DFT results

Zn2CdPb (F-43m)
functional: PET-OMat-S (machine-learned potential)
remark: without LO-TO splitting
highest Γ-point phonon frequency: 84 1/cm

WMo3Te8 (P-6m2)
functional: DFT (LDA)
computed band gap: 0.69 eV

baddeleyite-type TiO2 (P2_1/c)
functional: DFT-PBEsol
V/N: 9.5 Å^3/atom
measured: volume = 8.68 Å³/atom (diffraction)

BaSrTi2O6 (P4mm), -1.6% biaxial strain in the (001) plane
functional: DFT-PBE
strain perpendicular to the (001) plane: 3.206 %

half-Heusler HfNiSi, (001) in-plane biaxial strain of -3%
functional: DFT-PBEsol
lowest zone-centre optic mode frequency (negative when imaginary): 249.0 1/cm

CdSc2O4 (Fd-3m)
functional: TPSS
remark: doubtful: it includes the strain energy of another functional's geometry
ΔH_f: -2.89 eV per atom

Cr3PdSi6 (C2/m)
functional: DFT-PBE
a-axis length: 5.879 Å
lattice parameter b: 3.688 Å
unit-cell parameter c: 13.50 Å
lattice angle β of the conventional cell: 97.80 °

MoPtNi (Imm2), -1% axial strain in the [001] direction
functional: DFT-PBE
computed band gap: 0.00 eV